DFT results

formula, symmetry, system, experimental value, theory, mean atomic volume [Å³/atom]
IrCoNi2Si8, P4mm, -, -, PET-OMat-S (machine-learned potential), 13.7
Ag6AlBi, Pmm2, -, -, CHGNet 0.3.0 (machine-learned potential), 19.5
D022 VNi3, I4/mmm, at 6 GPa, VNi3 (I4/mmm) at ambient pressure: volume 11.14 Å³/atom (diffraction), MACE-MPA-0 (machine-learned potential), 11.0
La2MnSnO6, C2/m, +1% strain applied along the [100] axis, -, DFT-PBEsol, 13.3